Within PBEsol, a (10-10) slab of hexagonal BaBr₂ (d_slab = 7.3 Å) is found to have a calculated band gap of 4.5 eV.

C₃HfZr₂ [P-3m1, #164] was studied in TM, where its calculated band gap equals 0.0 eV.

The (100) surface of MnCoZn2 [I4/mmm] (5.5 Å film) was studied in r2SCAN, where its calculated band gap equals 0.0 eV.

BiLi₃O₄ [I-43m, #217] was studied in TASK, where its calculated band gap equals 2.3 eV.

A sheet of Ca2MnI6 [R-3] (2 layers) was studied in HISS, where its calculated band gap equals 4.8 eV.

Within HSE06, a (110) slab of Br₅CsRb₄ [I4/mmm, #139] (d_slab = 10.4 Å) is found to have a calculated band gap of 5.3 eV.

GeSn [P2₁, #4] was studied in LDA (remark: doubtful: the gap is so narrow that the bands may be crossed or inverted), where its calculated band gap equals 0.0 eV.

Within HSE06, a film with its surfaces parallel to the (100) planes of AuBi₂In₈ (around 8 Å in thickness, indices relative to the ordered structure's axes, outermost In exchanged for Ga) is found to have a calculated band gap of 0.0 eV.

Within HSE12s, a film with its surfaces parallel to the (100) planes of Ag₄Al₃ (~11 Å thick ({211} of the parent cubic lattice), outermost Ag replaced by Cu) is found to have a calculated band gap of 0.0 eV.

Within HISS, a (10-10) slab of Al₃Ni₂Pt [P-3m1, #164] (d_slab = 3.6 Å) is found to have a calculated band gap of 0.0 eV.

Within LDA, a (100) slab of Si₂TiZr₂ [P4/mbm, #127] (d_slab = 3.4 Å) is found to have a calculated band gap of 0.0 eV.

AuCsO [I4/mmm, #139] was studied in LDA, where its calculated band gap equals 1.2 eV.

Within HSE06, InGa3Al4Sb8 [C2] is found to have a calculated band gap of 1.0 eV.

The (110) surface of Sc2RuIr [Fm-3m] (9.0 Å film) was studied in PBEsol, where its calculated band gap equals 0.0 eV.

Within HSE06, a (10-10) slab of B₆ScV₂ [P6/mmm, #191] (d_slab = 18.1 Å) is found to have a calculated band gap of 0.0 eV.

A film with its surfaces parallel to the (100) planes of Ag₄In₅ (≈10 Å thick, In → Sn substitution at the outermost In sites) was studied in HSE06, where its calculated band gap equals 0.0 eV.

Se₂Ti [Pca2₁, #29] was studied in HSE06, where its calculated band gap equals 0.7 eV. In experiments on Se2Ti (1T, normal state (1x1x1), P-3m1), the band gap is 0.08 eV (300 K, ARPES).

Within HSE06, a (100) slab of Ag₃CuIn [Pnma, #62] (d_slab = 3.5 Å) is found to have a calculated band gap of 0.0 eV.

The (110) surface of ZrTa4C5 [I4/mmm] (9.0 Å film) was studied in HSE06, where its calculated band gap equals 0.0 eV.

Within PBEsol, a film with its surfaces parallel to the (110) planes of Al₃Rh₂Ti (around 8 Å in thickness, indices relative to the ordered structure's axes, outermost Al exchanged for Cu) is found to have a calculated band gap of 0.0 eV.

Within optB88-vdW, the (110) surface of Ru3Ir2NiAl2 [P4/mmm] (3.9 Å film) is found to have a calculated band gap of 0.0 eV.

Sr4TiCoO8 [Cmmm] was studied in PBEsol, where its calculated band gap equals 0.0 eV.

A (010) slab of SiW₂ [Fddd, #70] (d_slab = 8.4 Å) was studied in r2SCAN, where its calculated band gap equals 0.0 eV.

LuNbO₆Sr₂ double perovskite was studied in HSE06, where its calculated band gap equals 4.9 eV.